| crystal | space group | lab value | method | atomic volume [Å³/atom] |
|---|---|---|---|---|
| Ba2HfZrO6 | Fm-3m | - | DFT-LDA | 14.2 |
| SrPtSn3 | Fmm2, no. 42 | - | GGA-PBEsol | 25.8 |
| CsSrTeF | P4/nmm | - | HSE | 32.0 |
| Mn2FePdCo2 | P4mm, no. 99 | - | GGA-PBEsol | 12.1 |
| Sr2MnO3Cl | P4/nmm | volume 15.54 Å³/atom (diffraction) | r²SCAN | 15.7 |
| Hf2MoWO10 | Pm, no. 6 | - | GGA-PBEsol | 12.8 |
| Ca2AgCu2 | C2/c, no. 15 | - | MACE-MPA-0 (machine-learned potential) | 21.9 |
| BaPbCu2Te4 | Imma, no. 74 | - | MACE-MPA-0 (machine-learned potential) | 31.1 |
| Ba2SmCu3O6 | P4/mmm, no. 123 | - | GGA-PBEsol | 14.6 |
| Au3Sn2Bi2 | C2/m, no. 12 | - | r²SCAN | 26.0 |
| Mg4Zr5 | I4/mmm | - | PET-OMat-S (machine-learned potential) | 22.5 |
| La2PdO2 | I4/mmm | - | r²SCAN | 20.7 |